metamunirite (VNaO3) | r2SCAN+rVV10 | cell volume per atom: 13.3 Å³/atom; vs measured: volume = 13.85 Å³/atom (diffraction)
monoclinic HgCu2SiTe3Se (Cm) | r2SCAN | mass per unit volume: 6.39 g cm⁻³ | signed distance to the hull of all other phases (positive above): 26 meV atom⁻¹ | energy of cohesion: 2.97 eV per atom
Hf3ZnO (Cmcm) | r2SCAN (remark: metallic, and in good metals electrons carry most of the heat) | κel at room temperature from the Wiedemann–Franz relation: 16.00 W/(m K) | mean sound velocity (Debye average): 2.91 km s⁻¹ | fastest elastic wave speed in any crystal direction: 5.13 km s⁻¹ | lowest elastic wave velocity along any direction: 2.21 km s⁻¹ | polycrystalline acoustic impedance: 59.5 MRayl | minimum lattice thermal conductivity at room temperature (Cahill model): 0.80 W/(m K)
monoclinic Ga2In3Co2Hf4 (C2/m) | r2SCAN | G: 45 GPa | Young modulus: 119 GPa
tetragonal ZnRh5Mg2B2 (P4/mbm) | r2SCAN | area fraction of {001} facets in the Wulff shape: 2.4 %
SrPd2Tl2 (Pnma), (013) surface | r2SCAN | workfunction: 3.55 eV
monoclinic ZrK2Te3 (P2_1/c) | r2SCAN | G: 6 GPa | Young modulus: 16 GPa
cubic PdSc2Ge (110) (Fm-3m) | r2SCAN | workfunction: 3.70 eV
ScFeB4 (Pbam), interstitial O | r2SCAN (remark: with the framework broken) | binding energy Eb of one inserted O atom: 0.60 eV
tetragonal Al2CuAgS4 (I-42m) | HSE06 | calculated Eg^dir: 2.58 eV | calculated Eg (with SOC): 2.56 eV
tetragonal SnInSc (116) (I4_1/amd) | RPBE | oxygen adsorption energy calculated with the RPBE functional: -1.55 eV | ΔE_ads(CO) at the RPBE level: -0.86 eV | RPBE adsorption energy difference ΔE_O − ΔE_CO: -0.68 eV
cubic La2BaO4 (Fd-3m) | HSE06 | calculated Eg^dir: 4.86 eV | calculated Eg (with SOC): 4.82 eV | mass per unit volume: 5.56 g cm⁻³ | signed distance to the hull of all other phases (positive above): -2 meV atom⁻¹
Nd4MgIr (F-43m), neutral Nd vacancy | PBEsol (remark: 4f moments left out) | net magnetic moment of the vacancy supercell relative to the pristine supercell: 0.00 μB
monoclinic Mg6Se5S (C2/m) | HSE06 | cell volume per atom: 19.9 Å³/atom
Ca3IrO6 (R-3), (01-12) surface | r2SCAN (remark: on (01−12), next to Ca and O) | energy barrier for H2 dissociation from the molecularly adsorbed state (r²SCAN): 0.20 eV | r2SCAN dissociative adsorption energy of H2 (adjacent fragments): -0.48 eV | energy of the H2 dissociation transition state with the r2SCAN functional: -0.02 eV
orthorhombic In9Mg2Sr3 (012) (Immm) | r2SCAN | workfunction: 3.46 eV
melilite-type ZnCa2Si2O7 (101) | r2SCAN+rVV10 | EA (semi-local DFT): 1.93 eV | semi-local DFT ionization potential (IP): 6.61 eV
hexagonal InCu72Si23 (P-6m2), spin polarisation off | r2SCAN | calculated band-gap energy: 0.00 eV
tetragonal InPd7Si2 (I4/mmm) | r2SCAN | G: 55 GPa | Young modulus: 148 GPa
MgZnO2 (I41/amd) | r2SCAN | heat of formation: -2.26 eV per atom
hexagonal Ta3Se4 (12-30) (P6_3/m) | r2SCAN+rVV10 | E_surf: 0.97 J m-2
monoclinic Nb6C5, single ruthenium impurity atom | r2SCAN | solution energy of Ru: 1.51 eV | ruthenium solution energy E_sol at saturation: 1.51 eV | ΔV per Ru atom: -1.5 Å^3
monoclinic Ga2Cd2Se5 (100) (P2_1) | r2SCAN+rVV10 | E_vac − E_VBM: 5.67 eV
cubic Zn3Ti3O (Fd-3m) | r2SCAN | heat of formation: -1.03 eV per atom
hexagonal CdAgZr (P6_3/mmc) | r2SCAN | lowest E_f (antisite pair): 0.44 eV
tetragonal NbScSi (P4/nmm) | revTPSS | heat of formation: -0.71 eV per atom
rhombohedral GaZnAsS (R3m), Cr-on-Ga substitution (Cr_Ga) | the study of a defect (r2SCAN, against HSE06's band edges) | defect formation enthalpy at mid-gap EF under the growth conditions most favourable to the defect: 1.08 eV
monoclinic CrFeY2O6 (P2_1/c) | r2SCAN | largest atomic magnetic moment: 3.81 μB | spontaneous magnetization: 0.00 T | E(lowest non-FM order) − E(FM): -133 meV per magnetic atom
orthorhombic AlLa3C3 (101) (Pmma) | r2SCAN+D4 | E_surf: 0.99 J m-2
V3MoO6 (R3) | r2SCAN | K0: 213 GPa
tetragonal GaInAg2S4 (I-4) | HSE06 | calculated Eg^dir: 1.85 eV | calculated Eg (with SOC): 1.84 eV | mass per unit volume: 4.72 g cm⁻³ | signed distance to the hull of all other phases (positive above): 0 meV atom⁻¹
orthorhombic ZnTi2O (130) (Cmcm) | r2SCAN | E_surf: 1.64 J m-2